Simulation summary

Calculations on pyrite-type germanium(IV) oxide with mBEEF yield a volume per atom of 8.6 Å^3/atom. Experimentally, GeO2 (P42/mnm) has a volume of 9.22 Å³/atom (diffraction).

With PET-OMAD-S (machine-learned potential), we obtain for BiScS3 (space group P2_1/m) a volume per atom of 24.7 Å^3/atom.

With PET-MAD-S 1.6 (machine-learned potential), we obtain for SiC (carborundum) (space group Imm2) (at 15 GPa) a volume per atom of 10.1 Å^3/atom. Experimentally, SiC (R3m) at ambient pressure has a volume of 10.33 Å³/atom (diffraction).

Calculations on LaYV2O8 (space group I-4m2) (at 6 GPa) with PBEsol yield a volume per atom of 13.4 Å^3/atom.

Calculations on SrAg5 (space group P6/mmm) with HSE06 yield a volume per atom of 22.3 Å^3/atom. Measurements on it find a volume of 21.47 Å³/atom (diffraction).

Calculations on Hg4Zn2S3Se3 (space group P3m1) with Stillinger-Weber (force field) yield a volume per atom of 24.8 Å^3/atom.

With MACE-MPA-0 (machine-learned potential), we obtain for YBiO3 (space group R3c) a volume per atom of 16.3 Å^3/atom.

Calculations on Hg3Mg5S5Se3 (space group P3m1) with PBEsol yield a volume per atom of 24.8 Å^3/atom.

Calculations on Si3GeSn2 (space group I-4m2) with PBEsol yield a volume per atom of 24.9 Å^3/atom.

Calculations on Mg2PN3 (space group Cmc2_1) (+1% biaxial strain in the (100) plane) with PBEsol yield a volume per atom of 10.9 Å^3/atom. In experiments on unstrained Mg2PN3 (Cmc21), the volume is 10.87 Å³/atom (diffraction).

Calculations on V3Mn6ZnCd2 (space group Cmmm) with r2SCAN (remark: doubtful) yield a volume per atom of 15.4 Å^3/atom.

Calculations on MnPt4 (space group I4/m) with r2SCAN yield a volume per atom of 15.2 Å^3/atom.

With HSE06, we obtain for MgPd2Zn3 (space group P6/mmm) a volume per atom of 16.4 Å^3/atom.

With HSE06, we obtain for Sr2Cu2InSi (space group P4mm) a volume per atom of 24.4 Å^3/atom.

Calculations on alpha-diplatinum silicide with r2SCAN yield a volume per atom of 15.4 Å^3/atom. As measured, it has a volume of 15.49 Å³/atom (diffraction).

With HSE06, we obtain for CaMgS2O8 (space group P-3m1) a volume per atom of 12.4 Å^3/atom.

Calculations on In4N2PSb (space group P3m1) (-3% biaxial strain in the (0001) plane) with CHGNet 0.3.0 (machine-learned potential) (remark: doubtful: it relaxed to a cell whose proportions differ from the given one's by over 8%) yield a volume per atom of 21.4 Å^3/atom.

Calculations on RbCsSc2S4 (space group P-6m2) with PBEsol yield a volume per atom of 24.1 Å^3/atom.

With GFN1-xTB (tight binding), we obtain for B7NP6 (space group I-4m2) a volume per atom of 11.1 Å^3/atom.

Calculations on RhPt2Ga2 (space group P-3m1) with r2SCAN yield a volume per atom of 15.4 Å^3/atom.

With LAK, we obtain for Hf3WC4 (space group Pm-3m) a volume per atom of 12.0 Å^3/atom.

With r2SCAN, we obtain for Ga3PAs2 (space group P3m1) (+0.5% uniaxial strain along [0001]) a volume per atom of 22.0 Å^3/atom.

With HISS, we obtain for Be2CuAlTe4 (space group I-42m) a volume per atom of 24.8 Å^3/atom.

With PET-MAD-S 1.6 (machine-learned potential), we obtain for Hg5S2Se2Te (space group Imm2) a volume per atom of 29.3 Å^3/atom.